Simulation summary

## FeCuS2 (F-43m, No. 216)
r2SCAN results
volume: 18.1 Å³ per atom
experimental value: FeCuS2 (I-42d): volume = 18.22 Å³/atom (diffraction)

## CuBiOSe (P4/nmm, No. 129)
r2SCAN+rVV10 results
volume: 17.1 Å³ per atom

## AlCuNiZr (F-43m, No. 216)
r2SCAN+rVV10 results
volume: 14.3 Å³ per atom

## ThReB4 (Cmmm)
r2SCAN results
volume: 11.2 Å³ per atom

## rhombohedral PbCsF3
HSE06 results
volume: 22.8 Å³ per atom
experimental value: volume = 21.84 Å³/atom (diffraction)

## VTcOsP (I-4)
r2SCAN results
volume: 13.1 Å³ per atom

## KAlS2O8 (P-3m1, No. 164)
r2SCAN results
volume: 13.6 Å³ per atom
experimental value: KAlS2O8 (P321): volume = 12.72 Å³/atom (diffraction)

## ZnBa2O2I2 (C2/m, No. 12)
r2SCAN results
volume: 28.1 Å³ per atom

## Co2Li (Fd-3m, No. 227)
PBE results
volume: 12.6 Å³ per atom

## Fe2CeB2C (I4/mmm, No. 139)
r2SCAN results
volume: 11.6 Å³ per atom

## Tl2GeTe3 (Pnma)
r2SCAN+rVV10 results
volume: 32.3 Å³ per atom

## V2O2(OH)3 (Cm)
r2SCAN results
volume: 8.6 Å³ per atom